DFT results

HSE06 hybrid DFT run on magnesium cadmium mercury sulfide (MgCdHg2S4) (No. 121) finished: heat of formation = -0.7 eV per atom
r2SCAN meta-GGA run on SrMgGa intermetallic (No. 62) finished: mean density of states in a window of roughly ±0.4 eV centred on E_F = 0.653 states/eV per atom
r2SCAN+rVV10 run on Na4InBr5 (I4/m) finished: volume = 28 Å^3/atom
HSE06 hybrid DFT run on neodymium scandium oxide (NdScO4) (No. 8) finished: calculated energy band gap = 4.7 eV
WC run on potassium lanthanum bismuth selenide (K2LaBiSe4) (No. 10) finished: volume = 31 Å^3/atom
optPBE-vdW run on Y3Ir (Pnma) finished: calculated energy band gap = 0.0 eV; vs experimental value: band gap = 0 eV (metallic, no gap)
HSE06 hybrid DFT run on Y2IrSi2, (100) film, about 13 Å thick (on the ordered crystal's own axes), with Lu for the outermost Y finished: calculated energy band gap = 0.0 eV
r2SCAN+rVV10 run on ScOCl (No. 59), two-dimensional crystal, 3-layer finished: E_vac − E_CBM = 3.9 eV